With PET-OMat-S (machine-learned potential), we obtain for Co3PtNi3 (space group R3m, rhombohedral) ([0001] axis strained uniaxially by -1%) a volume of 11.7 Å³/atom. With PET-OMat-S (machine-learned potential), we obtain for ordered In0.5Ga0.5AlSe3 (space group R3, rhombohedral) (biaxially strained by -1.2% in the (0001) plane) a volume of 22.4 Å³/atom. Measurements on unstrained SiC (R3m) find a volume of 10.35 Å³/atom (diffraction). Calculations on silicon carbide (space group P3m1, trigonal) (biaxially strained by +1.5% in the (10-10) plane) with EDIP (force field) yield a volume of 10.6 Å³/atom. Calculations on SnSi5 (space group P-3m1) with MACE-MPA-0 (machine-learned potential) yield a volume of 22.8 Å³/atom. Calculations on In3PSb2 (space group Fmmm, orthorhombic) with MACE-MPA-0 (machine-learned potential) (remark: doubtful: the cell's symmetry or starting geometry may have kept it from a lower structure) yield a volume of 26.2 Å³/atom. With PBE+D3, we obtain for ordered In0.25Ga0.5Al0.25Sb (space group R3m, rhombohedral) a volume of 31.4 Å³/atom. Calculations on Ta3Sb2 (space group R-3m, rhombohedral) with DFT-PBEsol yield a volume of 21.1 Å³/atom. Calculations on AlBNAs (space group P3m1) with rev-vdW-DF2 yield a volume of 14.0 Å³/atom. Calculations on Zr2NbGe6 (space group C222, orthorhombic) with DFT (LDA) yield a volume of 16.8 Å³/atom. When PbSe (Fm-3m) is measured, the volume is 28.45 Å³/atom (120 K, diffraction). Calculations on lead selenide (space group P6_3/mmc, hexagonal) with DFT-PBEsol yield a volume of 34.9 Å³/atom. Calculations on Y2TlAs3 (space group P-6m2, hexagonal) with PET-MAD-S 1.6 (machine-learned potential) yield a volume of 25.5 Å³/atom. Calculations on Li2PtSb (space group F-43m, cubic) with DFT (LDA) yield a volume of 15.0 Å³/atom. Measurements on unstrained CuAlO2 (P63/mmc) find a volume of 9.99 Å³/atom (diffraction). Calculations on 2H delafossite copper aluminum oxide (biaxially strained by -1% in the (0001) plane) with rigid-ion Morse (force field) yield a volume of 9.7 Å³/atom. Calculations on Pd5PbSn (space group R3m, rhombohedral) with DFT-PBEsol yield a volume of 18.0 Å³/atom. Experiment gives NiSi (Pnma) a volume of 12.10 Å³/atom (diffraction). With DFT (LDA), we obtain for MnP-type NiSi (space group Pnma) a volume of 11.5 Å³/atom. Calculations on ordered In0.875Ga0.125 (space group Cmmm, orthorhombic) ([100] axis strained uniaxially by -0.75%) with DFT-PBE yield a volume of 26.4 Å³/atom. With PBE+D3(BJ), we obtain for 1T-niobium disulfide a volume of 18.3 Å³/atom. With DFT-PBEsol, we obtain for GeC (space group P3m1) (-4.5% biaxial strain in the (0001) plane) a volume of 11.0 Å³/atom. Measurements on V2O5 (Pmmn) find a volume of 12.65 Å³/atom (diffraction). With DFT-PBEsol, we obtain for vanadium pentoxide (space group P2_1/c, monoclinic) a volume of 13.9 Å³/atom. Calculations on InGa5As6 (space group P3m1, trigonal) ([0001] axis strained uniaxially by -1%) with MACE-MPA-0+D3(BJ) (machine-learned potential) yield a volume of 23.7 Å³/atom. In the lab, unstrained Al4C3 (R-3m) shows a volume of 11.42 Å³/atom (diffraction). Calculations on rhombohedral aluminum carbide (biaxially strained by +4.5% in the (11-20) plane) with DFT-PBEsol yield a volume of 12.3 Å³/atom. Calculations on Li5TiNAs2 (space group P4/mmm, tetragonal) with DFT-PBEsol yield a volume of 13.4 Å³/atom. Calculations on InGaAl2Sb4 (space group P3m1) (P3m1 order with 40% unlike pairs) with DFT-PBEsol yield a volume of 30.4 Å³/atom. Experiment gives unstrained SiO2 (C2/c) a volume of 12.67 Å³/atom (298 K, diffraction). Calculations on moganite (SiO2) (space group C2/c) (-1% uniaxial strain along [001]) with PET-OMat-S (machine-learned potential) yield a volume of 13.6 Å³/atom.